When the silver(I) chloride (100) surface [P4_2/mnm] (3.5 Å thick film) is calculated with DFT-HSE06, the theoretical smallest valence-to-conduction band gap at the same k-point is 3.262 eV. Experimentally, bulk AgCl (Fm-3m) has a smallest direct gap of 5.1 eV (roughly, at an unstated temperature, from the absorption edge).
When the N3 Sc2 Y1 (100) surface [Pmmn] (8.1 Å thick film) is calculated with DFT-HSE06, the theoretical smallest valence-to-conduction band gap at the same k-point is 0.743 eV.
When the Lu2 O5 Ti1 (001) surface [Cmcm] (15.4 Å thick film) is calculated with r2SCAN+D3(BJ)-ATM, the theoretical smallest valence-to-conduction band gap at the same k-point is 3.518 eV.
When the ordered InAs0.2Sb0.8 (100) surface [I-4] (20.3 Å thick film) is calculated with HISS+SOC, the theoretical smallest valence-to-conduction band gap at the same k-point is 0.963 eV.
When the As1 Be1 Li1 (11-20) surface [P6_3mc] (7.7 Å thick film) is calculated with r2SCAN+D4, the theoretical smallest valence-to-conduction band gap at the same k-point is 1.465 eV.
When the ordered GaP0.6As0.4 (010) surface [Cm] (5.9 Å thick film) is calculated with DFT-r2SCAN (remark: doubtful: two programs disagree under PBEsol), the theoretical smallest valence-to-conduction band gap at the same k-point is 0.966 eV. When GaP0.6As0.4 (alloy, F-43m) is measured, the smallest direct gap is 2.16 eV (polycrystal, 1e+17 carriers per cm³, 300 K, electroreflectance).
When the Pb3 S2 Se1 (010) surface [C2/c] (12.7 Å thick film) is calculated with sX-LDA, the theoretical smallest valence-to-conduction band gap at the same k-point is 1.354 eV.
When Cd2 Mg1 Se2 Te1 [P3m1] is calculated with HSEsol, the theoretical smallest valence-to-conduction band gap at the same k-point is 1.162 eV.
We ran DFT-HSE06 on Cl4 Hg1 K2 [C2/m] and found that its theoretical smallest valence-to-conduction band gap at the same k-point is 4.195 eV.
We ran DFT-HSE06 on the F6 Lu1 Rb3 (010) surface [C2/m] (9.9 Å thick film) and found that its theoretical smallest valence-to-conduction band gap at the same k-point is 7.109 eV.
We ran DFT (LDA) on the Pb1 Te2 (001) surface [Pa-3] (11.4 Å thick film) and found that its theoretical smallest valence-to-conduction band gap at the same k-point is 0.414 eV.
We ran DFT-r2SCAN on the Mg1 S4 Te1 Zn4 (11-20) surface [R3m] (3.9 Å thick film) and found that its theoretical smallest valence-to-conduction band gap at the same k-point is 3.384 eV.
When the hafnium dioxide (100) surface [Pmn2_1] (8.5 Å thick film) is calculated with HSE12s, the theoretical smallest valence-to-conduction band gap at the same k-point is 4.642 eV. Experiment gives bulk HfO2 (phase not stated) a smallest direct gap of 5.9 eV.
When the (101) surface of Zn2SiO4 [I-42m] (8.1 Å film) is calculated with HSE12, the theoretical smallest valence-to-conduction band gap at the same k-point is 5.317 eV. In the lab, bulk Zn2SiO4 (willemite, R-3) shows a band gap of 5.4 eV.
When the Ag1 O2 Tl1 (11-20) surface [R-3m] (6.9 Å thick film) is calculated with DFT-HSE06, the theoretical smallest valence-to-conduction band gap at the same k-point is 1.077 eV.
We ran HISS on the ordered Mg0.5Zn0.5Te (010) surface [Pna2_1] (13.3 Å thick film) and found that its theoretical smallest valence-to-conduction band gap at the same k-point is 3.442 eV.
We ran rVV10 on Al1 In1 S3 [Cmc2_1] and found that its theoretical smallest valence-to-conduction band gap at the same k-point is 1.637 eV.
We ran HISS on the (11-20) surface of CsScS2 [P63/mmc] (5.7 Å film) and found that its theoretical smallest valence-to-conduction band gap at the same k-point is 3.057 eV.
We ran DFT-HSE06 on the Cd1 Ga2 Ge1 O6 (001) surface [C2/c] (7.9 Å thick film) and found that its theoretical smallest valence-to-conduction band gap at the same k-point is 2.710 eV.
When the (110) surface of BaAs2Te2Se6 [P-1] (8.6 Å film) is calculated with DFT-HSE06, the theoretical smallest valence-to-conduction band gap at the same k-point is 1.804 eV.
We ran DFT-HSE06 on a (110) film of Sr2V2O7 (about 12 Å thick (on the ordered crystal's own axes), with S for the outermost O) and found that its theoretical smallest valence-to-conduction band gap at the same k-point is 3.595 eV.
We ran mTASK on Lu2O3 [R-3c] and found that its theoretical smallest valence-to-conduction band gap at the same k-point is 6.675 eV. As measured, Lu2O3 (Ia-3) has a band gap of 5.5 eV.
We ran DFT-PBEsol on the (010) surface of AgInTe2 [Pna21] (9.1 Å film) and found that its theoretical smallest valence-to-conduction band gap at the same k-point is 1.173 eV. Measurements on bulk AgInTe2 (I-42d) find a smallest direct gap of 1.12 eV (300 K, absorption).
When the (10-10) surface of LiGaPb2O6 [P-31m] (14.0 Å film) is calculated with HSEsol, the theoretical smallest valence-to-conduction band gap at the same k-point is 1.267 eV.